SnS (No. 19), (001) slab, 19.4-Å-thick slab
functional: HISS
calculated smallest direct gap: 1.189 eV
expt.: bulk SnS (orthorhombic, Pnma): smallest direct gap = 1.3 eV (approximate)

HgZn₂SSe₂ (No. 119), (100) slab, 6.0-Å-thick slab
functional: HSE06
calculated smallest direct gap: 2.065 eV

Cd₂Zn₃S₃Se₂ (No. 44), (100) slab, 6.0-Å-thick slab
functional: HSE06
calculated smallest direct gap: 2.682 eV

Li₂TiN₂ (No. 164), (11-20) slab, 9.1-Å-thick slab
functional: rev-vdW-DF2
calculated smallest direct gap: 1.654 eV

AlB₅N₆ (No. 5), (100) slab, 7.9-Å-thick slab
functional: r²SCAN+rVV10
calculated smallest direct gap: 2.667 eV

La₂ZnTiO₆ (No. 14), (010) slab, 11.2-Å-thick slab
functional: BEEF-vdW
calculated smallest direct gap: 3.119 eV
expt.: bulk La2ZnTiO6 (P21/c): band gap = 3.9 eV (powder, diffuse reflectance)

CsPbBr₃ (No. 63), (100) slab, 8.9-Å-thick slab
functional: HISS+SOC
calculated smallest direct gap: 3.099 eV

Li₂ZrF₆ (No. 162)
functional: HISS
calculated smallest direct gap: 10.41 eV

In₃Ga₂P₄Sb (No. 8)
functional: r2SCAN
calculated smallest direct gap: 0.740 eV

Al5NP3As (Imm2), (010) surface, 7.5 Å film
functional: PBEsol
calculated smallest direct gap: 1.025 eV

Mo₂Se₃Te (No. 12), isolated sheet, thickness of 2 layers
functional: r2SCAN
calculated smallest direct gap: 1.440 eV
expt.: Mo2Se3Te (alloy, P63/mmc): optical gap = 1.42 eV (1 layer, photoluminescence peak)

SnGeTe₂ (No. 26)
functional: MGGAC
calculated smallest direct gap: 0.867 eV

GeSc₂Te₄ (No. 119), (100) slab, 11.6-Å-thick slab
functional: HSEsol
calculated smallest direct gap: 1.347 eV

La₃AuS₆ (No. 2)
functional: HSE06
calculated smallest direct gap: 1.843 eV

PbSbO2I (P21/m)
functional: r2SCAN
calculated smallest direct gap: 2.724 eV
expt.: PbSbO2I (alloy, I4/mmm): band gap = 2.48 eV (UV/Vis diffuse reflectance)

CsVO₃ (No. 57), (010) slab, 18.2-Å-thick slab
functional: HSE06
calculated smallest direct gap: 4.512 eV

MgCuP (No. 216), (110) slab, 6.1-Å-thick slab
functional: TASK
calculated smallest direct gap: 1.200 eV

K₂Na₂HgAs₂ (No. 166), (0001) slab, 9.4-Å-thick slab
functional: LDA
calculated smallest direct gap: 0.690 eV

Cd₃Zn₂S₂Se₃ (No. 160), (11-20) slab, 8.2-Å-thick slab
functional: PBEsol+D3(BJ)
calculated smallest direct gap: 1.821 eV

Al₅PAsSb₃ (No. 160), (11-20) slab, 8.4-Å-thick slab
functional: PBEsol
calculated smallest direct gap: 1.056 eV

CdSnZnO₃ (No. 11), (010) slab, 4.4-Å-thick slab
functional: HSE06
remark: doubtful
calculated smallest direct gap: 2.741 eV

Cs₃Rb₂I₅ (No. 12), (100) slab, 22.9-Å-thick slab
functional: HSE06
calculated smallest direct gap: 3.818 eV

Ba₂GeO₂Te₂ (No. 11)
functional: HSE12s
calculated smallest direct gap: 1.481 eV

Cu₂CdGeSTe₃ (No. 8), (010) slab, 12.7-Å-thick slab
functional: HSE06
calculated smallest direct gap: 1.252 eV